First-principles data

With r²SCAN, we obtain for orthorhombic Cs4O3Zn in #41 an energy of formation of -1.30 eV/atom.
With a learned potential, on a structure that the potential relaxed and DFT didn't, we obtain for rhombohedral La2LiMnO6 in #148 a volume by a learned potential, on a structure that it relaxed and DFT didn't of 11.11 Å³ per atom, a formation energy by a learned potential, on a structure that it relaxed and DFT didn't of -2.840 eV per atom and an energy above rivals by a learned potential, on a structure that it relaxed and DFT didn't of 58 meV per atom.
Calculations on monoclinic Cl12Fe12HgO13 in #11 with r2SCAN+U+rVV10 yield a largest atomic moment of 3.91 μB, a magnetisation of 0.00 T and a lead of parallel spins over the best other order of -110 meV per magnetic atom.
With r²SCAN, we obtain for hexagonal BrFe2Y2 in #187 a volume of 21.9 Å³/atom.
Calculations on MgMoO4·H2O in Fddd with DD-r2SCANH with spin-orbit coupling yield an excess of the least direct gap over the band gap by DD-r2SCANH of 0.00 eV.
With r²SCAN, we obtain for monoclinic O6ThTi2 in #12 a volume of 12.9 Å³/atom. In the lab, it shows a volume of 12.86 Å³/atom (diffraction).
Calculations on tetragonal GeO8Si2Ti in #115 with r2SCAN+rVV10 yield a density-of-states mass of the electrons of 3.27 mₑ, an electron mass in the lightest direction of 2.33 mₑ, an electron mass in the heaviest direction of 20.2 mₑ, an electrons' distance to the next band at their edge of 0.49 eV, a density-of-states mass of the holes of 5.56 mₑ and a hole mass in the lightest direction of 3.53 mₑ.
With r²SCAN, we obtain for monoclinic AlCu2O4Sc in #12 a net moment of 0.00 μB/atom.